compound	symmetry	system	functional	remark	result	expt.
orthorhombic Sc2S3	Fddd	uniaxial [001] strain of +1.6%, laterally clamped	PBEsol	-	orientationally averaged effective hole mass (harmonic average) 0.481 m_0; strain energy per atom 2.014 meV/atom; longitudinal stress in uniaxial tension (+) or compression (−) 1.933 GPa	-
ZnZrPd2	P63/mmc	on the lattice of MgZrPd2	HSE06	-	computed energy band gap 0.0 eV	-
Ca3HgO	Pm-3m	on the lattice of Ca3ZnO	r2SCAN	-	bulk modulus B_0 58 GPa	-
rhombohedral Pb2Se3	R-3m	-	r²SCAN+rVV10	-	density of electronic states g(E) within roughly 0.2 eV on either side of the Fermi level 0.531 states/eV per atom	-
monoclinic Co3Pt3Cu	Cm	sheared by +6.75% between the [001] and [010] axes	PBEsol	-	magnetic moment 0.9 μB per atom	-
CH7N7O4	Pc	at 4 GPa	LDA	-	average electron effective mass 2.83 m_0	-
orthorhombic ordered Ba0.5Sr0.5ZrO3	Pmm2	-	rigid-ion Morse (force field)	doubtful	volume per atom 15 Å^3/atom	-
CSe2	Pa-3	-	MS2	-	orientationally averaged effective hole mass (harmonic average) 1.197 m_0	-
monoclinic ordered SiS0.5Se1.5	C2/m	0% unlike-species pairs, C2/m ordering	HSEsol	-	computed energy band gap 3.1 eV	-
CoAu2AgIn2	R3m	-	r2SCAN	-	volume per atom 21 Å^3/atom	-
AgGa2PSe2	I-4m2	-0.5% biaxial strain in the (001) plane	HSE06	-	computed smallest direct gap 1.340 eV; strain energy per atom 0.379 meV/atom; mean in-plane normal stress in the tension-positive convention -0.461 GPa	-
cubic KTaO3	-	-	r²SCAN+SOC	-	volume per atom 13 Å^3/atom	volume 12.69 Å³/atom (298 K, diffraction)
cubic Si3P4	P-43m	constrained to the Si3As4 lattice	r2SCAN	-	computed energy band gap 1.0 eV	-
C2GeSi	R3m	-	r²SCAN+rVV10	-	volume per atom 12 Å^3/atom	-
monoclinic GeBr4	C2/c	-	HSE06+D3	-	volume per atom 39 Å^3/atom	GeBr4 (P21/c): volume 34.68 Å³/atom (93 K, diffraction)
rhombohedral BaBi2In2O7	R32	-	HSE06	-	crystal density 5.830 g/cm^3; mean NN distance 2.102 Å; unit cell dimension a 5.857 Å; cell length c 25.80 Å; mean distance between the indium site and the 4 closest atoms 2.043 Å	-
GeSe2	I-42d	+1.6% biaxial strain in the (001) plane	HSE06	-	average electron effective mass 0.70 m_0	-
cubic Ag3BiSe4	P-43m	-	r2SCAN	-	crystal density 6.233 g/cm^3; mean NN distance 2.625 Å; unit cell dimension a 6.092 Å; mean distance between the bismuth site and the 4 closest atoms 2.722 Å	-
ordered GeSe0.5Te0.5	-	sheet	N12-SX	doubtful: it relaxed to a cell whose proportions differ from the given one's by over 8%	conduction band minimum below the vacuum level 3.1 eV	-
cubic Cd3SbBr3	Pm-3m	-1.2% isotropic strain within the (111) plane	r2SCAN	-	589 nm reflectivity 26.33 %; 589 nm refractive index 2.861; extinction coefficient k at 589 nm 0.792; 193 nm refractive index 1.453; extinction coefficient k at 193 nm 1.171	-
monoclinic SnTeS4	P2/m	sheared by +4.5% between the [100] and [010] axes	N12	doubtful	orientationally averaged effective hole mass (harmonic average) 0.767 m_0	-
triclinic Zr4ZnCdS	P-1	-	HSE06	-	density of electronic states g(E) within roughly 0.4 eV on either side of the Fermi level 0.624 states/eV per atom	-
cubic YTiCl6	Fm-3m	-	SevenNet-l3i5 (machine-learned potential)	without LO-TO splitting	ω_max(Γ) 352 1/cm	-
21R-SiC	R3m	sheared by +2.25% between the [1-100] and [0001] axes	PET-OMat-S+D3(BJ) (machine-learned potential)	-	strain energy per atom 2.602 meV/atom; shear stress 3.639 GPa	-
rhombohedral MgMnRu2	R-3m	-	BEEF-vdW	-	computed energy band gap 0.0 eV	-
tetragonal NbAlMo6	P4/mmm	+3% isotropic strain within the (001) plane	r2SCAN	-	volume per atom 16 Å^3/atom	-
cubic MnAu2Sn	Fm-3m	+0.75% strain applied along the [111] axis	MS1	-	magnetic moment 1.1 μB per atom	-
trigonal BaPbAu2As2	P-3m1	-	PBEsol	-	density of electronic states g(E) within roughly 0.2 eV on either side of the Fermi level 0.155 states/eV per atom	-
tetragonal Sr4CdS5	I4/m	constrained to the Sr4PbS5 lattice	HSE06	-	mean NN distance 2.932 Å; mean distance between the cadmium site and the 6 closest atoms 2.925 Å	-
C4Cl6	C2/m	-	HSE06+D3	-	unit cell dimension a 8.793 Å; cell length c 5.916 Å; crystal density 1.572 g/cm^3; mean NN distance 1.590 Å; β angle of the conventional unit cell 108.5 °; shortest Cl nearest-neighbour distance 1.766 Å	-
cubic perovskite BaSiO3	Pm-3m	-	PBEsol	-	average electron effective mass 0.24 m_0	-
MgPbSSe	P-6m2	-	HSE06@PBE	-	computed energy band gap 1.1 eV	-